Calculated properties

We ran DFT (r2SCAN) on LiMnAlAs₂ (lithium manganese aluminum arsenide) (P-4m2) and found that its volume is 21.6 Å³/atom.
When MnB₂O₄ (I-4) (start: HSE06) is calculated with G0W0 from HSE06, the band gap by G0W0 from HSE06 is 7.66 eV, the least direct gap within one spin by G0W0 from HSE06 is 8.32 eV, the splitting of the conduction edge between the spins by G0W0 from HSE06 is 0.00 eV and the splitting of the valence edge between the spins by G0W0 from HSE06 is 0.00 eV.
When shandite-type Pb₂Pd₃S₂ is calculated with DFT-PBEsol, the volume is 20.1 Å³/atom.
We ran r2SCAN+rVV10 on K₃InP₂ (potassium indium phosphide) (Ibam) and found that its energy given off on taking up O2 is 8.68 eV per molecule and its mass that the first step takes up as O2 is 10.9 %.
We ran r2SCAN+U on Ba₂MoF₆ (barium molybdenum fluoride) (Cmce) and found that its volume is 18.8 Å³/atom.
When the Ca-Mn-Ga compound CaMn₂Ga₂ (C2/m) is calculated with DFT (r2SCAN), the magnetic moment is 0.00 μB/atom.
We ran hybrid DFT (HSE06) on BiKCl₂F₆ (P6₃/mmc) and found that its computed band gap is 2.77 eV.
We ran DFT (r2SCAN) on NbMnAs (niobium manganese arsenide) (Pnma) and found that its volume is 15.0 Å³/atom.
We ran DFT (r2SCAN) on KGdSe₂ (potassium gadolinium selenide) (R-3m) and found that its bulk modulus is 39 GPa.
We ran DFT (r2SCAN) on Tc₂MnB₃ (technetium manganese boride) (Pnma) and found that its formation energy is -0.41 eV/atom.
When KMn₂O₄H (P2₁/m) is calculated with r2SCAN+U+rVV10, the largest atomic moment is 3.33 μB, the magnetisation is 0.00 T and the lead of parallel spins over the best other order is -37 meV per magnetic atom.
When the Ca-La-Ru compound Ca₄LaRu (C2/c) is calculated with DFT (r2SCAN), the computed band gap is 0.00 eV.
When TlLuTe2 (R-3m) is calculated with hybrid DFT (HSE06), the computed least direct gap is 2.14 eV.
We ran DFT (r2SCAN) on Cs2NiSbAs (Amm2) and found that its density is 4.90 g/cm³, its energy above competing phases is 37 meV/atom and its cohesive energy is 2.79 eV/atom.
When cobalt hydroxyarsenate (Cc) is calculated with r2SCAN+U, the largest atomic moment is 2.62 μB, the magnetisation is 0.00 T and the lead of parallel spins over the best other order is -12 meV per magnetic atom.
We ran r2SCAN+rVV10 on tantalum triselenide (P2₁/m) and found that its density is 7.94 g/cm³, its energy above competing phases is -52 meV/atom, its cohesive energy is 4.87 eV/atom and its states at Fermi level is 0.15 per eV per atom.
We ran r2SCAN+U on Cd2MnI6 (Pm) and found that its magnetic moment is 0.00 μB/atom.
When SrBa₂TeO₆ (C2/m) is calculated with DFT (r2SCAN), the density is 6.12 g/cm³, the energy above competing phases is -45 meV/atom and the cohesive energy is 5.08 eV/atom.
When Ni₂Mn₃O₈ (nickel manganese oxide) (C2/m) is calculated with r2SCAN+U, the computed band gap is 1.38 eV.
When Cu3P (P-3m1) is calculated with DFT (r2SCAN), the computed band gap is 0.00 eV.
We ran HSEsol on CsNbBr6 (R-3m) and found that its computed least direct gap is 2.29 eV, its density is 3.91 g/cm³ and its energy above competing phases is 31 meV/atom.
We ran r2SCAN+U on Ni₉O₁₀ (nickel oxide) (C2/m) and found that its volume is 9.5 Å³/atom.
When NbSeI₃ (C2/c) is calculated with hybrid DFT (HSE06), the computed least direct gap is 1.55 eV.
When InNaSi₂O₆ clinopyroxene is calculated with hybrid DFT (HSE06), the volume is 11.7 Å³/atom. Measurements on InNaSi2O6 (C2/c) find a volume of 11.59 Å³/atom (diffraction).